Calculated properties

Task: estimate the DFT-r2SCAN result for copper tungsten chloride (Cu2WCl6) in #14.
Answer: theoretical energy band gap 0.39 eV

Q: What does r2SCAN+rVV10 give for Ba2CdTe2Cl2 in P-4m2?
A: The mean atomic volume is 32.8 Å³/atom.

Task: estimate the DFT-r2SCAN result for WCoSi in Ama2.
Answer: B_0 304 GPa

Task: estimate the DFT-r2SCAN result for lithium silver boride (Li2AgB2) in #166.
Answer: net magnetic moment μ 0.00 μB per atom

Task: estimate the DFT-PBE result for BaTiTeO6 in #149.
Answer: enthalpy of formation -2.23 eV atom⁻¹

Q: What does DFT-PBE give for MnSbS in P21/c (no spin)?
A: The mean atomic volume is 17.2 Å³/atom.

Task: estimate the DFT-PBE result for cerium copper silicide (CeCu2Si2) in #139.
Answer: theoretical energy band gap 0.00 eV
When it is measured, the band gap is 0 eV (a metal, no gap).

Q: What does DFT-r2SCAN give for Pr2ZnO4 in Cmce?
A: The enthalpy of formation is -2.96 eV atom⁻¹.

Task: estimate the DFT-HSE06 result for indium aluminum phosphide (InAl2P3) in #36.
Answer: mean atomic volume 22.0 Å³/atom

Q: What does DFT-PBE give for scandium oxide (Sc2O3) in #12?
A: The crystal density is 3.47 g/cm³, the decomposition energy (negative if stable) is 122 meV atom⁻¹ and the cohesive energy (E_coh) is 6.95 eV atom⁻¹.
When Sc2O3 (Ia-3) is measured, the cohesive energy is 7.07 eV per atom (heats of formation). When Sc2O3 (cubic, Ia-3) is measured, the density is 3.841 g/cm³ (theoretical density).

Q: What does DFT-HSE06 give for Tl2C6S in R-3m?
A: The theoretical energy band gap is 0.00 eV.

Task: estimate the r2SCAN+rVV10 result for the Li-Cd-Bi compound LiCdBi in #216.
Answer: enthalpy of formation -0.32 eV atom⁻¹

Task: estimate the DFT-r2SCAN result for the Na-Ca compound NaCa7 in #225.
Answer: crystal density 1.47 g/cm³, decomposition energy (negative if stable) 38 meV atom⁻¹, cohesive energy (E_coh) 1.92 eV atom⁻¹ and DOS at E_F 1.26 per eV per atom

Q: What does r2SCANh give for Ba3Fe2RhO9 in P63mc?
A: The net magnetic moment μ is 0.00 μB per atom.

Q: What does DFT-r2SCAN give for Ti3Co3SiB2 in #189?
A: The net magnetic moment μ is 0.00 μB per atom.

Q: What does PBE0 give for Mg(IO3)2 in #4?
A: The theoretical minimum direct energy gap is 5.93 eV, the theoretical E_g (with SOC) is 5.86 eV, the crystal density is 4.49 g/cm³ and the decomposition energy (negative if stable) is -121 meV atom⁻¹.

Task: estimate the DFT-PBE result for rubidium scandium oxide (RbScO2) in #194.
Answer: mean atomic volume 15.0 Å³/atom
As measured, it has a volume of 14.63 Å³/atom (diffraction).

Q: What does DFT-r2SCAN give for lithium manganese nitride (Li5Mn6N6) in #12?
A: The crystal density is 3.94 g/cm³, the cohesive energy (E_coh) is 3.84 eV atom⁻¹ and the DOS at E_F is 0.144 per eV per atom.

Q: What does DFT-PBE give for VBO3 in #182?
A: The crystal density is 3.94 g/cm³, the decomposition energy (negative if stable) is 95 meV atom⁻¹, the cohesive energy (E_coh) is 6.43 eV atom⁻¹ and the DOS at E_F is 0.56 per eV per atom.

Task: estimate the DFT-r2SCAN result for manganese iron antimonide (Mn7Fe2Sb8) in #156.
Answer: mean atomic volume 20.5 Å³/atom

Q: What does r2SCAN+rVV10 give for cadmium fluoride (CdF2) in #164?
A: The crystal density is 5.99 g/cm³, the decomposition energy (negative if stable) is 140 meV atom⁻¹ and the cohesive energy (E_coh) is 3.42 eV atom⁻¹.
When CdF2 (Fm-3m) is measured, the density is 6.33 g/cm³ (298 K) and the cohesive energy is 3.32 eV per atom (heats of formation).

Task: estimate the DFT-r2SCAN result for europium aluminum hydride (EuAlH5) in #4.
Answer: net magnetic moment μ 1.00 μB per atom

Q: What does G0W0 from r2SCAN, before the exciton give for sulvanite Cu3NbS4?
A: The theoretical G0W0 band gap without excitonic effects is 2.44 eV.

Q: What does r2SCAN+rVV10 give for LaMoSbO6 in #113?
A: The mean atomic volume is 15.4 Å³/atom.

Q: What does DFT-r2SCAN give for sodium gadolinium chloride (NaGdCl4) in #2?
A: The theoretical minimum direct energy gap is 3.92 eV.

Q: What does DFT-r2SCAN give for manganese iron selenide (MnFe4Se4) in #215?
A: The enthalpy of formation is -0.31 eV atom⁻¹.

Task: estimate the r2SCAN+U result for iron oxide (FeO) in #152.
Answer: theoretical minimum direct energy gap 2.16 eV

Q: What does DFT-r2SCAN give for molybdenum platinum silicide (MoPtSi) in #62?
A: The mean atomic volume is 14.4 Å³/atom.

Q: What does DFT-PBE give for hexagonal WO3 in #191?
A: The crystal density is 6.29 g/cm³, the decomposition energy (negative if stable) is 39 meV atom⁻¹ and the cohesive energy (E_coh) is 6.57 eV atom⁻¹.
As measured, WO3 (P21/c) has a density of 7.16 g/cm³ (specific gravity) and a cohesive energy of 2439.8 kJ/mol (atomisation enthalpy at 298 K).

Q: What does DFT-PBEsol give for thorium iridium boride (ThIr3B2) in #191?
A: The enthalpy of formation is -0.71 eV atom⁻¹.

Q: What does DFT-PBEsol give for vanadium chromium arsenide (VCrAs2) in #31?
A: The mean atomic volume is 14.2 Å³/atom.

Q: What does DFT-PBE give for cubic perovskite CsSrF3?
A: The mean atomic volume is 22.5 Å³/atom.